Calculated properties

## monoclinic MnRhZrO5 in P21/c, monoclinic
r²SCAN+U results
formation energy per atom: -2.34 eV per atom

## tetragonal TiMn2C in P4/nmm, tetragonal
r2SCAN results
computed band gap E_g: 0.00 eV

## rhombohedral B2O2S in R32, rhombohedral
r²SCAN+rVV10 results
formation energy per atom: -1.79 eV per atom

## MgGeBi2 in P-3m1
r²SCAN+rVV10 results
mass density: 6.57 g/cm^3
E_compound − E_competing phases: 275 meV per atom
cohesive energy: 2.60 eV per atom
DOS at the Fermi level: 0.30 per eV per atom

## orthorhombic YNbO3 in Pca21, orthorhombic
r2SCAN results
V/N: 12.8 A^3/atom

## needle-like strontium hafnium selenide in Pnma, orthorhombic, (001) facet
r²SCAN+rVV10 results
specific surface energy: 0.61 J/m^2

## Na4CrOsW2O12 in P-1
r²SCAN+U results
shear modulus: 100 GPa
tensile modulus: 243 GPa

## α-hexaboron monoxide
r2SCAN results
bulk modulus B: 237 GPa
expt.: bulk modulus = 243 GPa (polycrystal, 99% dense, pulse-echo ultrasound)

## Mn3Al2SiO10(OH)2 in Pm
r²SCAN+rVV10 results
largest site-resolved magnetic moment: 2.42 Bohr magnetons
magnetisation μ_0M: 0.00 T
E(lowest non-FM order) − E(FM): -16 meV per magnetic atom

## tetragonal AuSe (gold monoselenide) in P42/mmc, tetragonal, no spin
r²SCAN+rVV10 results
mass density: 9.34 g/cm^3
cohesive energy: 3.18 eV per atom
DOS at the Fermi level: 0.624 per eV per atom

## tetragonal KFe2OF5 in P4/mmm, tetragonal
r²SCAN+U results
m_net per magnetic atom (spins free to rotate): 0.00 Bohr magnetons

## monoclinic LaAg3SnO5 in P21/c, monoclinic
r²SCAN+rVV10 results
V/N: 14.6 A^3/atom

## CrB-type strontium monosilicide, no spin
r2SCAN results
mass density: 3.47 g/cm^3
cohesive energy: 3.78 eV per atom
DOS at the Fermi level: 0.278 per eV per atom
expt.: SrSi (CrB type (CaSi isotype), Cmcm): density = 3.47 g/cm³ (single crystal, X-ray density)

## tetragonal Ti15CrAl16 in P4/mmm, tetragonal
r2SCAN results
largest site-resolved magnetic moment: 3.05 Bohr magnetons
magnetisation μ_0M: 0.01 T
abs((N_↑ − N_↓)/(N_↑ + N_↓)) at E_F: 3 %
E(lowest non-FM order) − E(FM): 85.8 meV per magnetic atom

## trigonal Mn11Pb2As6 in P-3m1, trigonal
r2SCAN results
net magnetic moment μ: 0.00 μB/atom

## LaNiO3 in R-3c
r2SCAN results
mean energy of the filled oxygen p states: -3.35 eV

## rhombohedral Cr2S3 (chromic sulfide) in R-3c, rhombohedral
r2SCAN results
mass density: 3.89 g/cm^3
E_compound − E_competing phases: 7 meV per atom
cohesive energy: 4.20 eV per atom
expt.: Cr2S3 (phase not stated): density = 3.77 g/cm³ (292 K), cohesive energy = 4.05 eV per atom (heats of formation)

## orthorhombic Zn2CoF6 in Pbcn, orthorhombic
r²SCAN+U results
remark: the magnetic order is undecided
largest site-resolved magnetic moment: 2.64 Bohr magnetons
magnetisation μ_0M: 0.34 T
E(lowest non-FM order) − E(FM): 0.0 meV per magnetic atom

## InSbSiSe5 in P-1
r²SCAN+rVV10 results
V/N: 27.7 A^3/atom

## SnSe2 in Pa-3, (110) surface
r²SCAN+rVV10 results
specific surface energy: 0.24 J/m^2

## rhombohedral LiCa6Ni3O12 in R32, rhombohedral, double counting: following, kelvin: 600
r²SCAN+DMFT at 600 K results
magnetic-ion contribution to the states at the poorer edge of the DMFT gap (0 if there is no gap or a wide band sets it): 0.00 %

## monoclinic Sc2Ti2O7 in C2/m, monoclinic
G0W0@r²SCAN results
minimum direct gap from r²SCAN-based G₀W₀: 6.18 eV
difference between the direct and fundamental band gaps (G0W0 from r2SCAN): 0.14 eV

## trigonal FeGaN2 in P3m1, trigonal
HSE06 results
computed minimum vertical gap between the valence and conduction bands: 2.91 eV

## trigonal InMoO in P-3, trigonal
r2SCAN results
mass density: 7.47 g/cm^3
E_compound − E_competing phases: 80 meV per atom
cohesive energy: 4.62 eV per atom
DOS at the Fermi level: 0.36 per eV per atom